At the r²SCAN level, triclinic Sr2Ge5S12 (P1) shows a density ρ of 3.10 g cm⁻³, a signed distance to the hull of all other phases (positive above) of 81 meV/atom and a cohesive energy of 3.85 eV/atom.
At the r²SCAN level, tetragonal RbKLaNbO5 (P4/nmm) shows a computed smallest direct gap of 4.24 eV.
At the r²SCAN level, orthorhombic Rb2OsO4 (Amm2) shows a largest atomic magnetic moment of 0.67 Bohr magnetons, a magnetization of 0.00 T and a min(E_non-FM) − EFM of -61 meV per magnetic atom.
At the r2SCAN+rVV10 level, tetragonal Rb2BaI4 (I-42d) shows a density ρ of 4.48 g cm⁻³, a signed distance to the hull of all other phases (positive above) of 0 meV/atom and a cohesive energy of 3.27 eV/atom.
At the r²SCAN level, monoclinic HB3O5 (P21) shows a computed band gap of 8.58 eV.
At the r²SCAN level, La2Mn2I (P63/mmc) shows an average volume per atom of 29.3 Å³ per atom.
According to r2SCAN+U, monoclinic BeMnAlO4 (P21) has a largest atomic magnetic moment of 3.34 Bohr magnetons, a magnetization of 0.00 T and a min(E_non-FM) − EFM of -14 meV per magnetic atom.
According to r²SCAN, Na3AuSe2 (R-3c) has an average volume per atom of 25.8 Å³ per atom.
According to HSE, tetragonal CsBH4S4 (I-4) has a computed smallest direct gap of 5.44 eV.
According to r2SCAN+rVV10, rhombohedral Ra3BiO3Br3 (R3m) has an enthalpy of formation of -2.37 eV/atom.
At the GGA-PBE level, orthorhombic NiFeCl4 (Imma) shows a density ρ of 3.30 g cm⁻³, a signed distance to the hull of all other phases (positive above) of 20 meV/atom, a cohesive energy of 3.26 eV/atom and a total DOS at the Fermi energy of 0.76 per eV per atom.
According to r²SCAN, monoclinic Na2RuO3 (C2/m) has a largest atomic magnetic moment of 1.11 Bohr magnetons, a magnetization of 0.00 T and a min(E_non-FM) − EFM of -21 meV per magnetic atom.
According to r²SCAN, rhombohedral Sr2CrOsO6 (R-3) has a net magnetic moment μ of 0.00 μB/atom. Measurements on Sr2CrOsO6 (R-3) find a saturation moment per atom of 0.022 μB (polycrystal, 4.5 K, vibrating-sample magnetometry up to 35 T).
According to r²SCAN, CaTi6O13 (P-1) has an average volume per atom of 11.4 Å³ per atom.
At the HSE level, rhombohedral Cs3P7 (R3) shows a computed smallest direct gap of 1.78 eV.
According to GGA-PBE, hexagonal Ti2PS (P63/mmc) has an average volume per atom of 15.5 Å³ per atom.